Computed values

orthorhombic MgSnO2 in Imma, No. 74 / GW (G0W0@HSE06) / theoretical direct gap E_g,dir: 3.487 eV
InB3NP3 in Pm / r²SCAN / volume per atom: 13.4 Å³/atom
trigonal Nb3TiC2Sn2 in P3m1, No. 156 / OFR2 / formation energy per atom: -0.60 eV/atom
orthorhombic CuPtNi2Al2 in Amm2, No. 38, ε_[001] = +1.6%, uniaxial / SCAN+rVV10 / theoretical E_g: 0.00 eV
rhombohedral Li2TlAsI6 in R-3, No. 148 / r²SCAN (remark: without LO-TO splitting) / maximum zone-center phonon frequency (no LO-TO splitting): 239 1/cm
trigonal Nb2Mo2CN3 in P3m1, No. 156 / r2SCAN+rVV10 / theoretical E_g: 0.00 eV
trigonal Zr3Se2Te4 in P-3m1, No. 164, under biaxial strain of -2.25% in the (0001) plane / HSE06+D3(BJ) (remark: doubtful) / E_strain: 8.695 meV atom⁻¹
tetragonal YCu2Sn2 in P4/nmm, No. 129, under biaxial strain of +1% in the (001) plane / HSE12s / E_strain: 1.561 meV atom⁻¹ / average in-plane stress (tensile positive): 1.199 GPa
monoclinic Zr4NiPt3Ge4 in Pm, No. 6, ε_[010] = +1.5%, uniaxial / GGA-PBEsol / volume per atom: 16.5 Å³/atom
CuAgAl2Te4 in P1, +2% biaxial strain in the (001) plane / r²SCAN / E_strain: 6.063 meV atom⁻¹ / average in-plane stress (tensile positive): 1.661 GPa
D019 Fe3Ga in P63/mmc, No. 194 / r²SCAN / spin polarization around the Fermi energy: -31.95 % / maximum local spin moment: 2.509 μ_B [measured: Fe3Ga (Fm-3m): ordered moment = 2.5 μB (for Fe)]
rhombohedral AgAu3In4O8 in R-3m, No. 166 / r²SCAN / theoretical direct gap E_g,dir: 0.517 eV
rhombohedral SrZnO2 in R-3m, No. 166 / HSE / lattice constant a: 3.827 Å / cell parameter along the c axis: 18.01 Å / ρ_calc: 4.033 g/cm^3 / average nearest-neighbor distance: 1.950 Å / minimum first-shell coordination distance d_min of O: 1.753 Å / longest O–X distance (X = first-shell neighbor): 1.753 Å
tetragonal Ca2NiO3Br in P4/nmm, No. 129 / optB86b-vdW / density of states within about 0.4 eV of the Fermi energy: 0.274 states/eV per atom / spin polarization around the Fermi energy: 34.56 % / maximum local spin moment: 0.631 μ_B
NaVBr6 in F-43m / rSCAN / formation energy per atom: -1.06 eV/atom
cubic PdAuAl2 in Fm-3m, No. 225 / PET-MAD-S 1.6 (machine-learned potential) / volume per atom: 15.0 Å³/atom
hexagonal LuCuO2 in P63/mmc, No. 194 / WC / volume per atom: 14.4 Å³/atom
orthorhombic CoPd3 in Cmmm, No. 65 / PET-OMat-S (machine-learned potential) / Hill-averaged shear modulus G_H: 63.51 GPa / polycrystalline Young's modulus (Hill): 166.7 GPa / Poisson's ratio from the Hill-averaged bulk and shear moduli: 0.312 / polycrystalline longitudinal sound velocity: 4.620 km/s / shear sound speed (polycrystalline): 2.414 km/s / Debye temperature from elastic constants: 330.4 K
tetragonal TiIrO4 in P-421m, No. 113 / HSE (remark: doubtful: it includes the strain energy of another functional's geometry) / energy difference ΔE with respect to the I41md ordered configuration: -8.843 meV atom⁻¹
brownmillerite Sr2Fe2O5 in Pbcm, No. 57 / rigid-ion Morse (force field) (remark: doubtful: it relaxed to a cell whose proportions differ from the given one's by over 8%) / volume per atom: 13.6 Å³/atom [measured: Sr2Fe2O5 (Ima2): volume = 13.57 Å³/atom (diffraction)]
tetragonal Ba2ZrSnO6 in P4/mmm, No. 123 / SevenNet-l3i5 (machine-learned potential) / formation energy per atom: -2.72 eV/atom
hexagonal YTa7O19 in P-6c2, No. 188, under biaxial strain of +0.5% in the (0001) plane / CAM-B3LYP / theoretical direct gap E_g,dir: 7.920 eV
Sr2ZrAu3Sb4 in P-4m2 / LDA (VWN) / density of states within about 0.2 eV of the Fermi energy: 0.477 states/eV per atom
monoclinic Cu2HgSnS2Se2 in C2, No. 5 / GGA-PBEsol / theoretical E_g: 0.00 eV
tetragonal Sr2NiO3Br in P4/nmm, No. 129 / HSE / volume per atom: 17.2 Å³/atom
monoclinic MgCuInTe3 in Cm, No. 8 / GGA-PBEsol (remark: without LO-TO splitting) / maximum zone-center phonon frequency (no LO-TO splitting): 257 1/cm
rhombohedral Bi3S4 in R-3m, No. 166, under biaxial strain of +1.6% in the (0001) plane / r2SCAN+D3(BJ) / volume per atom: 26.4 Å³/atom
tetragonal Ba4Co4SiGe3 in I4mm, No. 107, under biaxial strain of +0.5% in the (001) plane / GGA-PBEsol / theoretical E_g: 0.00 eV
thiourea (CH4N2S) in Pnma, at 4.5 GPa / PET-OMAD-S+D3(BJ) (machine-learned potential) / wavenumber of the lowest-lying optical phonon at the Brillouin zone centre (negative if imaginary): 94.62 1/cm
tetragonal Rb2Cd2AsBi in P4mm, No. 99 / GGA-PBEsol / formation energy per atom: -0.34 eV/atom
CaY2O4 in Fd-3m / HSE / theoretical E_g: 5.90 eV
monoclinic MnPt2Co3 in C2/m, No. 12 / HSE (remark: doubtful: it includes the strain energy of another functional's geometry) / formation energy per atom: -0.33 eV/atom